Task: estimate the r2SCAN meta-GGA result for foordite tin niobate.
Answer: harmonic average of the effective mass of holes over crystal directions 0.966 mₑ

Task: estimate the DFT (PBEsol) result for PdAgCuO4 (space group Imma) (-0.5% biaxial strain in the (001) plane).
Answer: electronic density of states near the Fermi level (within about 0.4 eV) 0.468 states/eV per atom, strain energy Es 0.290 meV per atom and mean in-plane stress (negative in compression) -0.646 GPa

Task: estimate the MS-B86bl result for AlInZnZr (space group No. 47).
Answer: electronic density of states near the Fermi level (within about 0.2 eV) 0.260 states/eV per atom and mean Fermi speed 8.158 10⁵ m/s

Task: estimate the DFT (PBEsol) result for PbMgSn2SeS3 (space group Cm).
Answer: mean Mg-site bond distance (CN = 6) 2.703 Å

Q: What does HSE06+D3 give for C7H4BrNS (space group No. 4) (P = 1.5 GPa)?
A: The electron effective mass is 1.91 mₑ.

Task: estimate the DFT (PBEsol) result for Sc6CSb (space group R-3).
Answer: enthalpy of formation -0.44 eV per atom

Task: estimate the r2SCAN meta-GGA result for Al4CdO8Zn (space group No. 216) (P = 8 GPa).
Answer: atomic volume 9.6 A^3/atom

Q: What does DFT (PBEsol) give for Ca2CdH6 (space group No. 139)?
A: The electronic density of states near the Fermi level (within about 0.2 eV) is 0.022 states/eV per atom.

Q: What does HSE06+D3 give for Al2Cd2Se3Te2 (space group No. 164) (lattice fixed to that of Mg2Al2Se3Te2)?
A: The average nearest-neighbor distance ⟨dNN⟩ is 2.524 Å and the mean Cd-site bond distance (CN = 6) is 2.788 Å.

Q: What does SCAN+rVV10 give for Al2Ga3In2Sb7 (space group No. 160) (remark: doubtful: it includes the strain energy of another functional's geometry)?
A: The enthalpy of formation is -0.13 eV per atom.

Task: estimate the r2SCAN meta-GGA result for MgCdScN (space group R3m).
Answer: crystal density 4.695 g/cc, average nearest-neighbor distance ⟨dNN⟩ 2.253 Å, unit-cell parameter a 6.444 Å and length of lattice vector c 23.09 Å

Task: estimate the EV93 result for Cu2NbO6V (space group No. 146) ([0001] axis strained uniaxially by -4.5%).
Answer: theoretical minimum direct energy gap 0.772 eV

Q: What does DFT (PBEsol) give for CoCu2S3 (space group No. 59)?
A: The optical reflectance for 589 nm light is 64.90 %, the index of refraction at 589 nm is 1.284, the Im(ñ) at 589 nm is 3.068, the index of refraction at 193 nm is 1.647 and the Im(ñ) at 193 nm is 1.423.

Task: estimate the DFT-LDA result for Co4Ir3Ru (space group No. 12) (moments aligned in the same direction).
Answer: maximum atom-resolved spin moment 0.952 μB

Task: estimate the TASK result for SrCaZn2Cl8 (space group I-4).
Answer: strong-absorption edge at α = 10 × 10⁴ cm⁻¹ 6.895 eV, optical reflectance for 589 nm light 6.568 %, index of refraction at 589 nm 1.689, Im(ñ) at 589 nm 0.000, index of refraction at 193 nm 2.013 and Im(ñ) at 193 nm 0.001

Task: estimate the r2SCAN meta-GGA result for Hg2S6SeTeZn6 (space group No. 44).
Answer: atomic volume 22.5 A^3/atom

Task: estimate the HSE06 hybrid DFT result for AgAu2Pb (space group No. 36) (biaxial ε∥ = -2.25%, (100) plane).
Answer: theoretical band gap 0.00 eV

Q: What does r2SCAN meta-GGA give for In2Pd6B (space group Fm-3m)?
A: The electronic density of states near the Fermi level (within about 0.2 eV) is 0.377 states/eV per atom, the Hill-averaged shear modulus GH is 34.12 GPa, the Young's modulus (Voigt–Reuss–Hill average) is 95.63 GPa, the stiffness matrix element C11 is 199.6 GPa, the stiffness matrix element C12 is 142.9 GPa and the stiffness matrix element C44 is 38.59 GPa.

Q: What does HSE06 hybrid DFT give for Zn4SiGe3O12 (space group Cm) (+2% biaxial strain in the (010) plane)?
A: The theoretical minimum direct energy gap is 4.824 eV, the strain energy Es is 1.160 meV per atom and the mean in-plane stress (negative in compression) is 0.947 GPa.

Q: What does DFT (PBEsol) give for Co3Fe3Pt2 (space group No. 115)?
A: The magnetization M is 1.70 Bohr magnetons per atom.

Q: What does DFT (PBEsol) give for In3AsSb2 (space group Cm)?
A: The atomic volume is 25.0 A^3/atom.

Task: estimate the AM05 result for FeMnWZn (space group No. 216).
Answer: atomic volume 12.1 A^3/atom

Task: estimate the DFT (PBEsol) result for scheelite-type scandium vanadate (biaxial ε∥ = -0.5%, (001) plane).
Answer: theoretical band gap 2.38 eV
Experimentally, unstrained ScVO4 (I41/amd) has an optical gap of 3.49 eV (77 K, lowest band of the luminescence excitation spectrum).

Q: What does r²SCAN+rVV10 give for rhombohedral AgBiSe2 (space group R-3m) (at 6 GPa)?
A: The atomic volume is 22.7 A^3/atom.
When AgBiSe2 (R-3m) at ambient pressure is measured, the volume is 24.77 Å³/atom (diffraction).